Calculations on a (112̄0) slab of TiNbRu₄Al₂ [No. 166] (film thickness 6.4 Å) with DFT (PBEsol) yield an average distance from each atom to its closest neighbor of 2.554 Å, a slab thickness d between the centres of the outermost atoms of 4.497 Å and a separation of the closest pair of atoms of 2.510 Å.
With LAK, we obtain for rock-salt PbS a V/N of 28.4 Å³/atom. Experiment gives it a volume of 26.15 Å³/atom (diffraction).
Calculations on a (112̄0) slab of CoCuSn₂ [No. 164] (film thickness 7.9 Å) with DFT (PBEsol) yield an E_surf of 1.34 J m-2.
With PBE+D3(BJ), we obtain for substitutional vanadium on the Mo site (next to 4 S and 2 Se) in Mo₄S₄SeTe₃ [No. 8] (1/8 substitution) an a-axis length of 26.12 Å, a unit-cell parameter b of 3.283 Å, a c-axis lattice parameter of 5.697 Å, a ⟨d_NN⟩ (dopant site, 6-fold coordination) of 2.410 Å and a relative change in volume per atom of -1.168 %.
Calculations on a (010) slab of HfTiSi₄ [No. 38] (film thickness 3.6 Å) with DFT (PBE) yield an average distance from each atom to its closest neighbor of 2.435 Å, a slab thickness d between the centres of the outermost atoms of 4.654 Å and a separation of the closest pair of atoms of 2.345 Å.
Calculations on a neutral Hf vacancy in HfZr3N4 [Imm2] (32-atom cell) with r2SCAN meta-GGA yield an average outward relaxation of the first-neighbor shell around the defect of 0.120 Å and a maximum displacement of a host atom from its unrelaxed position of 0.124 Å.
Calculations on a (112̄0) slab of GaAl₃As₃Bi [No. 160] (film thickness 6.2 Å) with HSE06 hybrid DFT yield a computed E_g^dir of 0.589 eV.
Calculations on the (001) surface of PtNi3 [C2/m] (8.5 Å film) with DFT (PBE) yield an E_surf of 1.77 J m-2.